## monoclinic ScYSe3 (space group P21/m, No. 11)
HSE06 results
calculated band gap: 1.92 eV

## tetragonal LaPtIn3 (space group I4mm, No. 107), -2% equibiaxial strain in (001)
r2SCAN+D3(BJ)-ATM+SOC results
volume: 24.2 Å³/atom

## hexagonal GaSe (gallium monoselenide) (space group P63/mmc, No. 194), starting prototype: NiAs
rev-vdW-DF2 results
volume: 21.2 Å³/atom
measured: GaSe (P-6m2): volume = 24.14 Å³/atom (diffraction)

## HfZnNiAl (space group P63mc)
HSE12s results
density of states within about 0.2 eV of the Fermi level: 0.247 states/eV per atom

## tetragonal MgTiCu2 (space group P4/mmm, No. 123)
PBEsol results
volume: 14.6 Å³/atom

## trigonal MgZn5S4Se2 (space group P3m1, No. 156), under biaxial strain of +2% in the (0001) plane, other dimensions fixed
r2SCAN results
lowest optical phonon at the zone centre (negative if imaginary): 37.06 cm⁻¹
mean electronic relative permittivity: 5.389
long-wavelength refractive index (mean over directions): 2.321
birefringence (extraordinary less ordinary index): -0.023

## orthorhombic Lu2S2Te (space group Immm, No. 71)
MACE-MPA-0 (machine-learned potential) results
shear modulus (Hill average): 26.37 GPa
Young's modulus (Hill average): 65.89 GPa
Poisson's ratio (Hill average): 0.249
longitudinal speed of sound in a polycrystal: 3.506 km/s
transverse speed of sound in a polycrystal: 2.026 km/s
elastic Debye temperature: 220.5 K

## trigonal BaInAs (space group P3m1, No. 156)
r2SCAN results
mean electron effective mass: 0.48 m_e

## rhombohedral SrPtAuIn (space group R3m, No. 160)
r2SCAN results
resistivity times mean free path, ρλ (in the basal plane): 10.79 10⁻¹⁶ Ω m²
resistivity times mean free path, ρλ (along c): 30.25 10⁻¹⁶ Ω m²

## CsAuS3 (space group C2/c)
LDA results
remark: doubtful: it includes the strain energy of another functional's geometry
formation energy: -0.52 eV/atom

## rhombohedral PbHgSe2 (space group R3m, No. 160)
r2SCAN+rVV10 results
formation energy: -0.24 eV/atom

## rhombohedral InAsSnS (space group R3m, No. 160)
PET-OMat-S (machine-learned potential) results
volume: 28.7 Å³/atom

## monoclinic Si2STe2Se (space group Cm, No. 8)
r2SCAN+D3(BJ) results
mean electron effective mass: 0.54 m_e

## orthorhombic W3S8O (space group Cmmm, No. 65), pressurized to 8 GPa
AM05 results
density of states within about 0.4 eV of the Fermi level: 0.544 states/eV per atom

## Nb4C3 (space group I4/mmm), on the lattice of W4C3
HSE06 results
calculated band gap: 0.00 eV

## hexagonal MnGa2Sn6 (space group P-62m, No. 189)
AM05 results
remark: not the ground state
net magnetic moment: 0.24 μB/atom

## tetragonal CrCo8 (space group I4/mmm, No. 139)
PBEsol results
remark: doubtful
transverse speed of sound in a polycrystal: 3.690 km/s
elastic Debye temperature: 560.6 K

## rhombohedral Sr2AsI (space group R-3m, No. 166)
PBEsol results
lowest optical phonon at the zone centre (negative if imaginary): 58.88 cm⁻¹

## orthorhombic GaAl2As3 (space group Immm, No. 71)
r2SCAN results
lattice constant a: 3.749 Å
lattice constant b: 5.267 Å
lattice constant c: 11.25 Å
density: 5.208 g/cm³
mean distance to the nearest neighbour: 2.624 Å

## monoclinic CuNbO3 (space group C2/m, No. 12), under biaxial strain of +3% in the (100) plane, other dimensions fixed
AM05 results
calculated band gap: 0.99 eV
measured: unstrained CuNbO3 (C2/m): band gap = 1.89 eV (powder, diffuse reflectance)

## rhombohedral K3Cu3P2 (space group R-3m, No. 166), pressurized to 2 GPa
HSE06 results
lattice constant a: 5.616 Å
lattice constant c: 19.71 Å
density: 3.422 g/cm³
mean distance to the nearest neighbour: 2.644 Å
shortest distance from K to its first shell of neighbours: 3.193 Å
longest distance from K to its first shell of neighbours: 3.678 Å
measured: K3Cu3P2 (R-3m) at ambient pressure: a = 5.72, c = 19.93 Å (diffraction)

## Sc3Co2Zn (space group P4/mmm)
N12 results
net magnetic moment: 0.04 μB/atom

## orthorhombic Al4Sb3Se (space group Pmm2, No. 25), lattice parameters set to Sc4Sb3Se values
r2SCAN-L results
density of states within about 0.2 eV of the Fermi level: 0.387 states/eV per atom

## cubic CaPt4Ag (space group F-43m, No. 216)
optB88-vdW results
density of states within about 0.2 eV of the Fermi level: 0.597 states/eV per atom